Q: What does r2SCAN+rVV10 give for Cu<sub>2</sub>HgGeTe<sub>2</sub>S<sub>2</sub> (C2)?
A: The atomic volume is 24 Å3/atom.

Task: estimate the r2SCAN result for Ca<sub>3</sub>Ni<sub>4</sub>Ga<sub>4</sub> (I-43m).
Answer: atomic volume 18 Å3/atom

Task: estimate the r2SCAN result for LaMo6Se4S4 (P1).
Answer: atomic volume 20 Å3/atom

Task: estimate the r2SCAN result for L-SbOF (Pnma).
Answer: atomic volume 17 Å3/atom
In the lab, SbOF (Pnma) shows a volume of 16.62 Å³/atom (diffraction).

Q: What does HSE06 give for ordered Ba<sub>0.5</sub>Sr<sub>0.5</sub>TiO<sub>3</sub> (P4/mmm)?
A: The atomic volume is 12 Å3/atom.

Q: What does r2SCAN+rVV10 give for chromium germanium telluride (R-3)?
A: The atomic volume is 28 Å3/atom.
When CrGeTe3 (R-3) is measured, the volume is 27.36 Å³/atom (270 K, diffraction).

Q: What does PBEsol give for MnP-type PdGe (Pnma)?
A: The atomic volume is 16 Å3/atom.
In experiments on it, the volume is 15.75 Å³/atom (diffraction).

Q: What does HSE06 give for BeGeN<sub>2</sub> (Pna2<sub>1</sub>)?
A: The atomic volume is 9 Å3/atom.

Q: What does r2SCAN+rVV10 give for yttrium dodecaboride (Fm-3m)?
A: The atomic volume is 8 Å3/atom.
Experimentally, it has a volume of 8.11 Å³/atom (diffraction).

Task: estimate the r2SCAN result for V3Mn4Al (Im-3m).
Answer: atomic volume 14 Å3/atom

Task: estimate the r2SCAN+rVV10 result for Cd(HF<sub>2</sub>)<sub>2</sub> (Fddd).
Answer: atomic volume 10 Å3/atom

Q: What does r2SCAN give for ordered AgBSe<sub>0.5</sub>S<sub>1.5</sub> (C2)?
A: The atomic volume is 17 Å3/atom.

Q: What does r2SCAN give for Eu2OsH5 (I4mm)?
A: The atomic volume is 13 Å3/atom.

Q: What does r2SCAN give for Sr<sub>2</sub>InTaO<sub>6</sub> (I4/m)?
A: The atomic volume is 13 Å3/atom.
Experimentally, Sr2InTaO6 (I4/m) has a volume of 13.68 Å³/atom (diffraction).

Task: estimate the r2SCAN+rVV10 result for Pb2Mn3O8 (R-3m).
Answer: atomic volume 13 Å3/atom

Q: What does PBEsol give for Ba<sub>5</sub>Nb<sub>5</sub>O<sub>17</sub> (Immm)?
A: The atomic volume is 14 Å3/atom.

Q: What does r2SCAN give for Fe<sub>5</sub>Pt<sub>3</sub> (P4/mmm)?
A: The atomic volume is 13 Å3/atom.

Q: What does r2SCAN+rVV10 give for TlCl<sub>2</sub> (I4<sub>1</sub>/a)?
A: The atomic volume is 31 Å3/atom.

Q: What does r2SCANh give for Cr<sub>7</sub>(PO<sub>4</sub>)<sub>6</sub> (P-1)?
A: The atomic volume is 11 Å3/atom.

Q: What does r2SCAN give for LiTi<sub>2</sub>Ir<sub>3</sub> (P4/mmm)?
A: The atomic volume is 14 Å3/atom.

Q: What does r2SCAN give for La2WN3 (C2/m)?
A: The atomic volume is 16 Å3/atom.

Q: What does r2SCAN give for Hf<sub>2</sub>Cr<sub>2</sub>C<sub>3</sub> (C2/m) (spin polarisation off)?
A: The atomic volume is 12 Å3/atom.

Task: estimate the r2SCAN result for Mn<sub>3</sub>Ga (I4/mmm).
Answer: atomic volume 14 Å3/atom

Task: estimate the r2SCAN result for ThTa<sub>2</sub>O<sub>7</sub> (C2/m).
Answer: atomic volume 12 Å3/atom